Computed values

Calculations on CrHgF8 [R-3] with r2SCAN+rVV10 yield a volume per atom of 14 A^3/atom.
With rev-vdW-DF2, we obtain for Al2Ba2GeSi [Pmm2] a volume per atom of 28 A^3/atom.
With r2SCAN+rVV10, we obtain for MoP2H [R-3m] a volume per atom of 15 A^3/atom.
Calculations on Ca4GeS5 [P21/m] with r2SCAN+rVV10 yield a volume per atom of 24 A^3/atom.
Calculations on SiPCl [P3m1] with r2SCAN+rVV10 yield a volume per atom of 23 A^3/atom.
With r2SCAN+rVV10, we obtain for S3O8 [P1] a volume per atom of 15 A^3/atom.
With r²SCAN, we obtain for CuThGeP [P4/nmm] a volume per atom of 19 A^3/atom.
Calculations on SrSnC2O6 [R3m] with r²SCAN yield a volume per atom of 13 A^3/atom.
Calculations on NiZrSi3 [Cmmm] with r²SCAN yield a volume per atom of 15 A^3/atom.
Calculations on GeBrF [Pnma] with r²SCAN yield a volume per atom of 25 A^3/atom.
With r2SCAN+rVV10, we obtain for wurtzite MgSe [P63mc] a volume per atom of 26 A^3/atom.
Calculations on RbNH2SO3 [Cm] with r²SCAN yield a volume per atom of 15 A^3/atom. When RbNH2SO3 (Pbca) is measured, the volume is 13.11 Å³/atom (298 K, diffraction).
With r²SCAN, we obtain for Cu2BaSb4 [I4/mmm] a volume per atom of 30 A^3/atom.
Calculations on gamma′-GaSe with r2SCAN+rVV10 yield a volume per atom of 25 A^3/atom. In the lab, GaSe (P63/mmc) shows a volume of 24.13 Å³/atom (diffraction).
Calculations on TiPbGeO5 [P1] with r²SCAN yield a volume per atom of 13 A^3/atom.
With r²SCAN, we obtain for Ta2LaO5N [P4/mmm] a volume per atom of 14 A^3/atom.